{"formula": "zinc-blende GaN", "sg": "F-43m", "case": "+1.6% uniaxial strain along [110], other dimensions held", "lab value": "unstrained GaN (P63mc): hole mass 0.6 m_e (density-of-states)", "xc": "DFT-LDA", "hole effective mass (harmonic mean over directions) [m_e]": 0.356, "E_strain [meV/atom]": 3.117, "σ (uniaxial, tension positive) [GPa]": 5.976}
{"formula": "Mo3Pt4Co", "sg": "Cmm2", "xc": "WC", "electronic density of states near the Fermi level (within about 0.2 eV) [states/eV per atom]": 0.894}
{"formula": "WMoRuNi", "sg": "Pmm2", "case": "-1.6% uniaxial strain along [010]", "xc": "rSCAN", "electronic density of states near the Fermi level (within about 0.2 eV) [states/eV per atom]": 0.924, "average v_F [10⁵ m/s]": 3.462}
{"formula": "BSe (boron monoselenide)", "sg": "Fmm2", "xc": "vdW-DF-C09", "mean atomic volume [Å3/atom]": 17}
{"formula": "Li₂MnSnSe₄", "sg": "I4̄", "case": "+3% biaxial strain in the (110) plane, other dimensions held", "lab value": "unstrained Li2MnSnSe4 (orthorhombic): band gap 2.03 eV", "xc": "HSE06 hybrid DFT", "calculated electronic band gap [eV]": 2.4}
{"formula": "Ni6CoAl", "sg": "P4/mmm", "xc": "mBEEF", "electronic density of states near the Fermi level (within about 0.2 eV) [states/eV per atom]": 0.872, "spin polarization near the Fermi level [%]": -72.71, "largest on-site spin moment [Bohr magnetons]": 1.978}
{"formula": "C4H4O2", "sg": "P21", "lab value": "volume 10.73 Å³/atom (262 K, diffraction)", "xc": "rVV10", "remark": "doubtful: two programs disagree under rVV10", "mean atomic volume [Å3/atom]": 10}
{"formula": "FeCo₂Ni", "sg": "P4/mmm", "xc": "MACE-MPA-0 (machine-learned potential)", "C44 [GPa]": 118.2, "Hill-averaged Poisson ratio": 0.303, "longitudinal sound speed in the polycrystalline material [km/s]": 5.715, "aggregate shear-wave velocity V_S [km/s]": 3.036, "Debye temperature from elastic constants [K]": 450.6}